{"compound": "tantalum(V) oxide (Ta2O5)", "space_group": "Pmmn, No. 59", "system": "(010) surface plane, 6.6 Å thin film", "observed": "bulk Ta2O5 (Amm2): band gap = 4.0 eV (powder, diffuse reflectance)", "method": "PBE", "calculated smallest direct gap [eV]": 2.965}